Crystal & Symmetry & System & Theory & Remark & Result & measured \\
\hline
Li$_3$NbS$_2$Se$_2$ & Cc & Cc ordering, 67% unlike pairs & hybrid DFT (HSE06) & doubtful: a label or description may not fit the structure that was computed & calculated band-gap energy 3.41 eV & - \\
Ta$_4$Nb$_5$ & P-3m1 & - & DFT (LDA) & doubtful: it includes the strain energy of another functional's geometry & heat of formation 0.00 eV/atom & - \\
CrPt$_5$ & P4/mmm & - & DFT (r2SCAN) & - & polycrystalline shear wave velocity 2.079 km s⁻¹; Debye temperature from elastic constants 281.8 K & - \\
La4In5Te13 & Pbam & - & DFT (r2SCAN) & - & calculated band-gap energy 0.00 eV & - \\
PdAgZnCd & F-43m & - & DFT (r2SCAN) & - & DOS near E$_F$ (about ±0.2 eV) 0.297 states/eV per atom; ⟨v$_F$⟩ 12.49 10⁵ m/s; G$_{VRH}$ 17.39 GPa; modulus of elasticity (Hill average) 49.73 GPa; second-order elastic constant C$_{11}$ 121.6 GPa; second-order elastic constant C$_{12}$ 116.0 GPa & - \\
FeGaSi$_2$ & Cmcm & - & SevenNet-0 (machine-learned potential) & - & bulk elastic modulus 155 GPa & - \\
Sb$_3$TeS$_2$ & P-3m1 & - & r2SCAN+D3(BJ) & - & hole effective mass (harmonic mean over directions) 0.232 m_e & - \\
bismuth oxyfluoride & R-3m & [1-100]–[0001] shear strain: +4.5% & r2SCAN+D4 & - & CBM effective mass 0.53 m_e & - \\
Pb$_3$Nb$_2$ZrO$_9$ & P-3m1 & - & hybrid DFT (HSE06) & - & DOS near E$_F$ (about ±0.4 eV) 0.301 states/eV per atom & - \\
indium sulfide & R-3c & -0.5% [11-20] uniaxial strain & PET-OMAD-S (machine-learned potential) & - & E$_{strain}$ 0.123 meV/atom; uniaxial stress σ (positive in tension) -0.367 GPa & - \\
CuNi$_3$Au$_3$In$_3$ & P3m1 & - & PET-OMat-S (machine-learned potential) & - & V/N 17.3 A^3/atom & - \\
La3Rh2CdGa2 & Amm2 & - & hybrid DFT (HSE06) & - & heat of formation -0.73 eV/atom & - \\
HfZrNbN$_2$ & R3m & - & BEEF-vdW & doubtful: it includes the strain energy of another functional's geometry & heat of formation -1.27 eV/atom & - \\
Zn$_3$Se$_2$Te & I-4m2 & +1% [100] uniaxial strain & PBE0-1/3 & - & strong optical absorption onset E$_{onset}$ at 10 μm⁻¹ 4.314 eV; reflectance (589 nm) 17.98 %; n(589 nm) 2.472; extinction coefficient κ (λ = 589 nm) 0.000; n(193 nm) 3.085; extinction coefficient κ (λ = 193 nm) 1.208 & - \\
Mo4Se2TeS5 & Cm & - & r2SCAN+rVV10 & - & bulk elastic modulus 43 GPa & - \\
RbGaHf2O6 & P4/mmm & at 10 GPa & HSE06@PBE & - & calculated direct gap E$_g$,dir 3.417 eV & - \\
C13H12N2O2 & P-1 & at 2 GPa & r2SCAN+D3(BJ) & - & lowest optical-branch frequency at the BZ center (negative for an imaginary mode) 63.34 cm-1 & - \\
AlCoAg$_{14}$ & Cmmm & - & DFT (PBEsol) & - & magnetization M 0.11 μB/atom & - \\
TaMoIr$_2$Co$_4$ & Amm2 & - & DFT (PBEsol) & - & lowest optical-branch frequency at the BZ center (negative for an imaginary mode) 100.5 cm-1 & - \\
TaW7 & Cmmm & - & GFN1-xTB (tight binding) & - & Debye temperature from elastic constants 381.6 K & - \\
Ba$_2$Rh$_2$Zn & C2/c & - & PET-MAD-S 1.6 (machine-learned potential) & - & heat of formation -0.35 eV/atom & - \\
Fe5Mn3 & I4/mmm & - & DFT (LDA) & - & magnetization M 1.57 μB/atom & - \\
Mg6Si2NF & Fm-3m & - & WC & - & calculated band-gap energy 0.00 eV & - \\
CsB$_3$S$_5$ & P1 & -1.5% [100] uniaxial strain & DFT (r2SCAN) & - & calculated band-gap energy 2.79 eV & - \\
Cd8SeS3Te4 & C2 & - & hybrid DFT (HSE06) & - & calculated band-gap energy 1.55 eV & - \\
Sb3Ga4P6As & R3m & - & r2SCAN+D4 & - & DOS near E$_F$ (about ±0.4 eV) 0.300 states/eV per atom & - \\
CoZnAl$_2$ & Cmcm & - & r2SCAN+rVV10 & - & heat of formation -0.19 eV/atom & - \\
FeZn$_7$ & Fm-3m & - & MACE-MPA-0 (machine-learned potential) & - & longitudinal acoustic velocity (polycrystalline average) 4.185 km s⁻¹; polycrystalline shear wave velocity 2.095 km s⁻¹; Debye temperature from elastic constants 290.1 K & - \\
FeNiF$_6$ & R-3 & - & DFT (PBEsol) & - & calculated band-gap energy 0.00 eV & - \\
AuCu$_2$GeTe$_4$ & I-42m & (001) in-plane biaxial strain of +3% & MVS & - & DOS near E$_F$ (about ±0.2 eV) 0.529 states/eV per atom & - \\
Ag & Im-3m & at 2.5 GPa & DFT (PBEsol) & - & V/N 16.4 A^3/atom & Ag (Fm-3m) at ambient pressure: volume 17.06 Å³/atom (diffraction) \\
NbMoRuCo & F-43m & +2.4% [111] uniaxial strain & DFT (r2SCAN) & doubtful & E$_{strain}$ 6.824 meV/atom; uniaxial stress σ (positive in tension) 6.103 GPa & - \\